Calculated properties

When LaAuSbBi (Pmm2) (-3% uniaxial strain along [001]) is calculated with PET-OMAD-S (machine-learned potential), the atomic volume is 26 A^3/atom.

When FeCo$_2$Ni (P4/mmm, #123) (on the lattice of WCo2Ni) is calculated with DFT-PBEsol, the longitudinal sound velocity v$_l$ (polycrystalline) is 5.589 km/s, the polycrystalline transverse sound velocity is 3.027 km/s and the θ$_D$ from the mean sound velocity is 448.3 K.

When Na$_2$LaYS$_4$ (I$\bar{4}$m2, #119) is calculated with hybrid DFT (HSE06), the calculated density is 3.491 g/cm^3, the average nearest-neighbor distance ⟨d$_{NN}$⟩ is 2.785 Å, the lattice constant a is 5.655 Å, the c-axis length is 11.96 Å and the average nearest-neighbor distance at the 6-coordinate Na site is 2.953 Å.

We ran DFT-PBEsol on KAg$_3$CdC$_6$N$_6$ (P312, #149) (remark: doubtful: it relaxed to a cell whose proportions differ from the given one's by over 8%) and found that its atomic volume is 19 A^3/atom.

When willemite-II silicon nitride is calculated with DFT-PBEsol (remark: without LO-TO splitting), the highest phonon wavenumber at q = 0 (without LO–TO splitting) is 921 cm⁻¹. In experiments on Si3N4 (P63/m), the highest zone-centre phonon is 1047 cm⁻¹ (Raman).

When Co$_9$Cu$_5$ (Amm2, #38) is calculated with DFT-PBEsol, the atomic volume is 11 A^3/atom.

We ran DFT (r2SCAN) on Co$_2$CuIn$_4$ (C2/m, #12) (on the lattice of Co2CuAl4) and found that its electronic density of states near the Fermi level (within about 0.2 eV) is 0.514 states/eV per atom, its spin polarisation of the electronic states near the Fermi level is -45.79 % and its maximum spin magnetic moment on a single atom is 1.021 Bohr magnetons.

When ZrRuSi (P$\bar{6}$2m, #189) is calculated with DFT-PBEsol, the atomic volume is 16 A^3/atom. As measured, ZrRuSi (P-62m) has a volume of 15.78 Å³/atom (diffraction).

We ran DFT (LDA) on NiSi (Pmmn) and found that its reflectivity R(λ = 589 nm) is 53.52 %, its 589 nm refractive index is 3.455, its imaginary part of the refractive index at 589 nm is 3.144, its 193 nm refractive index is 1.757 and its imaginary part of the refractive index at 193 nm is 2.740. When NiSi (Pnma) is measured, the refractive index is 5.343 (at 12398 nm, polycrystalline film).

We ran PBEsol+DMFT on VSn$_4$S$_{10}$ (P$\bar{3}$m1, #164) (on the lattice of VSn4Se10) and found that its calculated VBM–CBM gap is 0.0 eV.

We ran SG4 on AgInAl2Te4 (I-4) and found that its calculated VBM–CBM gap is 0.0 eV.

We ran DFT-PBEsol on ZrNbCAs (P$\bar{3}$m1, #164) (P-3m1 order with 10% unlike pairs) and found that its calculated VBM–CBM gap is 0.0 eV.

When chalcopyrite CuTlTe$_2$ is calculated with PET-MAD-S 1.6 (machine-learned potential), the C$_{44}$ is 27.07 GPa, the ν (Hill average) is 0.320, the longitudinal sound velocity v$_l$ (polycrystalline) is 3.182 km/s, the polycrystalline transverse sound velocity is 1.636 km/s and the θ$_D$ from the mean sound velocity is 172.9 K.

When VMoFe$_2$As$_4$ (Pm, #6) is calculated with hybrid DFT (HSE06), the E$_{form}$ is -0.3 eV/atom.

When cubic lanthanum titanium trioxide is calculated with SCAN, the atomic volume is 12 A^3/atom. Experimentally, it has a volume of 12.05 Å³/atom (diffraction).

We ran TPSS on SrLaInO$_4$ (I4mm, #107) and found that its atomic volume is 16 A^3/atom.

When Nb$_2$Fe$_3$Ni$_4$ (C2/m, #12) is calculated with SevenNet-l3i5 (machine-learned potential), the E$_{form}$ is -0.2 eV/atom.

When BaPbBi$_2$ (Cmcm, #63) is calculated with DFT (LDA), the atomic volume is 34 A^3/atom.

We ran r²SCAN+rVV10 on Al7P5As2 (R3m) (remark: doubtful: it includes the strain energy of another functional's geometry) and found that its E$_{form}$ is -0.7 eV/atom.

When CsPbCoH$_6$ (Cm, #8) is calculated with DFT-PBEsol, the calculated VBM–CBM gap is 1.5 eV.

We ran MACE-MPA-0 (machine-learned potential) on MgInCoCl$_6$ (P312, #149) (remark: without LO-TO splitting) and found that its highest phonon wavenumber at q = 0 (without LO–TO splitting) is 296 cm⁻¹.

When C18H10Cl2N2O4 (P21/c) (at 4 GPa) is calculated with rVV10, the lowest optical phonon frequency at Γ (imaginary shown as negative) is 51.59 cm⁻¹.

We ran vdW-DF2 on Ni$_2$PdCuIn$_8$ (P422, #89) and found that its atomic volume is 23 A^3/atom.

We ran PET-OMat-S (machine-learned potential) on Nb$_2$Ru$_5$Al (Pmmm, #47) and found that its atomic volume is 15 A^3/atom.

When IrCo$_4$Ag$_3$ (P3m1, #156) is calculated with PET-OMat-S (machine-learned potential), the lowest optical phonon frequency at Γ (imaginary shown as negative) is 29.76 cm⁻¹.

We ran DFT-PBEsol on CaRuFeP$_2$ (I$\bar{4}$m2, #119) and found that its K$_0$ is 119 GPa.

When PbZn3S2Se2 (Cmm2) is calculated with DFT-PBEsol, the E$_{form}$ is -0.5 eV/atom.

We ran DFT (r2SCAN) on La$_4$Ir$_3$Zn (Pmm2, #25) and found that its calculated VBM–CBM gap is 0.0 eV.

When V$_4$Mn$_3$Ru (Pmmm, #47) is calculated with DFT (r2SCAN), the lattice constant a is 2.893 Å, the cell length b is 4.109 Å, the c-axis length is 8.150 Å, the calculated density is 8.050 g/cm^3 and the average nearest-neighbor distance ⟨d$_{NN}$⟩ is 2.470 Å.

When GeCl$_2$F$_3$I (Cmce, #64) is calculated with DFT (LDA) (remark: doubtful: it relaxed to a cell whose proportions differ from the given one's by over 8%), the atomic volume is 20 A^3/atom.

We ran PET-OMat-S (machine-learned potential) on Pt$_2$ZnPb$_2$ (P$\bar{3}$m1, #164) and found that its lowest optical phonon frequency at Γ (imaginary shown as negative) is 54.60 cm⁻¹.

When cadmium aluminate (Imma, #74) is calculated with DFT (r2SCAN), the atomic volume is 11 A^3/atom.